Calculations on the (112̄0) surface plane of rhombohedral BrSbSr₂ (No. 166) (4.7 Å thick layer) with BEEF-vdW yield an IP of 4.01 eV.
With PBEsol+U, we obtain for the (101̄1) surface plane of rhombohedral strontium titanium oxide (SrTiO₃) (No. 148) (8.9 Å thick layer) (remark: doubtful: it includes the strain energy of another functional's geometry) a surface energy of 0.96 J/m^2.
Calculations on Ga substituting for Si (site 8 of 8) in Hf3W2Ti3Si8 (Pm) (1 in 16) with HSE (remark: doubtful: the cells may differ in a second way, such as a distortion that only some of them made, so their differences needn't come from the stated change) yield a density of electronic states g(E) within roughly 0.4 eV on either side of the Fermi level of 0.343 states/eV per atom.
With r²SCAN, we obtain for V_Ga⁰ (site 2 of 3) in trigonal BGa₃N₂P₂ (No. 156) (32-site supercell) (remark: doubtful: the result may have an error that comes from the set-up or the analysis) an average displacement of first-nearest-neighbor atoms away from the defect site of 0.069 Å.
With rVV10, we obtain for a freestanding sheet of monoclinic SSe₉Sn₃Ti₂ (No. 8) (N = 2 layers) a density of electronic states g(E) within roughly 0.2 eV on either side of the Fermi level of 0.245 states/eV per atom.
Calculations on the (110) surface plane of tetragonal AlY₂Zn (No. 123) (10.0 Å thick layer) with SevenNet-l3i5 (machine-learned potential) yield a surface energy of 0.76 J/m^2.
Calculations on the (010) surface plane of monoclinic S₆Sn₅ (No. 12) (11.2 Å thick layer) with r2SCAN+D3(BJ) yield a surface energy of 0.52 J/m^2.
With r²SCAN, we obtain for KUO3 (Pm-3m) a magnetic moment per atom of 0.20 μB per atom.
Calculations on the (100) surface plane of tetragonal AlPdRhZr (No. 119) (6.2 Å thick layer) with r²SCAN yield a surface energy of 1.82 J/m^2.
Calculations on monoclinic lanthanum monosilicide (LaSi) (No. 11) with HSE yield a density of electronic states g(E) within roughly 0.4 eV on either side of the Fermi level of 0.633 states/eV per atom.
With r²SCAN, we obtain for tetragonal AlNbTiW (No. 99) a volume of 16.5 Å³ per atom.
Calculations on Ru_Sn in tetragonal distrontium stannate (Sr₂SnO₄) (No. 138) (on 1 of 4 sublattice sites) with HSE (remark: doubtful) yield a calculated maximum bandgap in the neighbourhood of the Fermi energy of 2.003 eV. Measurements on undoped Sr2SnO4 (Cmce) find an optical gap of 4.6 eV (roughly, at an unstated temperature, by optical absorption).
Calculations on the (110) surface plane of tetragonal MoNb₂Zr (No. 123) (4.6 Å thick layer) with MACE-MPA-0 (machine-learned potential) yield a surface energy of 1.90 J/m^2.
With r2SCAN+rVV10, we obtain for orthorhombic cobalt(II) tellurite (CoTeO₃) (No. 62) (remark: not the ground state; doubtful: it includes the strain energy of another functional's geometry) a ΔE_f of -1.14 eV per atom.
With r²SCAN, we obtain for RuPd2NiGe2 (P42/nmc) a ΔE_f of -0.30 eV per atom.
Calculations on the (110) surface plane of monoclinic BeCl₃Tl (No. 12) (13.6 Å thick layer) with vdW-DF2 (remark: doubtful: it includes the strain energy of another functional's geometry) yield a surface energy of 0.19 J/m^2.
Calculations on the (101̄0) surface plane of trigonal HgS₂Sn (No. 164) (12.6 Å thick layer) with r²SCAN yield a surface energy of 0.29 J/m^2.
Calculations on a neutral W vacancy (site 2 of 2) in Ta2W3C5 (Amm2) (30-atom cell) with GGA-PBEsol yield a density of electronic states g(E) within roughly 0.4 eV on either side of the Fermi level of 0.440 states/eV per atom.
Calculations on the (112̄0) surface plane of trigonal Ag₂Au₃In₄ (No. 156) (9.0 Å thick layer) with WC yield a workfunction of 4.28 eV.
Calculations on orthorhombic Pb₅S₈Sn₃ (No. 25) with r²SCAN yield a ΔE_f of -0.56 eV per atom.
With HSEsol, we obtain for the (010) surface of MgNiSi (Pnma) (11.9 Å film) a density of electronic states g(E) within roughly 0.2 eV on either side of the Fermi level of 0.298 states/eV per atom.
With r2SCAN+D4, we obtain for the (110) surface plane of orthorhombic HLiTe (No. 26) (11.2 Å thick layer) an EA of 2.55 eV.
With r²SCAN, we obtain for the (010) surface plane of orthorhombic Co₆FeMn₅ (No. 65) (11.9 Å thick layer) a magnetic moment per atom of 2.39 μB per atom.
With HSE06+D3, we obtain for a freestanding sheet of trigonal cadmium(II) iodide (CdI₂) (No. 164) (N = 4 layers) a calculated energy band gap of 3.31 eV. As measured, bulk CdI2 (phase not stated) has a band gap of 3.48 eV.
Calculations on In_Sb⁰ in monoclinic Au₄In₂Sb (No. 11) (28-site supercell) with r²SCAN yield an average displacement of first-nearest-neighbor atoms away from the defect site of 0.024 Å and a maximum change in position of a host atom of 0.087 Å.
With LDA, we obtain for Sb substituting for Si (4-fold site) in PuPt2Si2 (Cmme) (1 in 12) (remark: not the ground state; doubtful: the result may have an error that comes from the set-up or the analysis) a largest atomic spin magnetic moment of 4.923 μB.
Calculations on In_Al in tetragonal Al₄Ni₃Pt (No. 139) (on 1 of 16 sublattice sites) with r2SCAN+SOC (remark: doubtful: it includes the strain energy of another functional's geometry) yield a ΔE_sub of 1.55 eV.
With r²SCAN, we obtain for a freestanding sheet of HfSe₆SnZr an EA of 5.71 eV.
Calculations on FeRuCo8Cu6 (Fmmm) with GGA-PBEsol yield a density of electronic states g(E) within roughly 0.4 eV on either side of the Fermi level of 1.101 states/eV per atom, a spin polarization around the Fermi energy of -51.51 %, a largest atomic spin magnetic moment of 2.702 μB and an alloy formation enthalpy from the Pmmm parent compounds RuCo₄Cu₃ and FeCo₄Cu₃ of -0.348 meV atom⁻¹.
Calculations on a neutral Sr vacancy (next to 4 Ge, 4 Mg and 1 Si) in Sr2Mg2SiGe (P4mm) (24-atom cell) with GGA-PBEsol yield a density of electronic states g(E) within roughly 0.4 eV on either side of the Fermi level of 0.353 states/eV per atom.
With PET-OMat-S (machine-learned potential), we obtain for HfNiPdSn (F-43m) a volume of 16.8 Å³ per atom.
Calculations on the (11-20) surface of TiSe (P-6m2) (11.8 Å film) with r²SCAN yield an average nearest-neighbour interatomic distance of 2.564 Å, a slab thickness between the outermost nuclei of 10.82 Å and a smallest interatomic separation of 2.518 Å.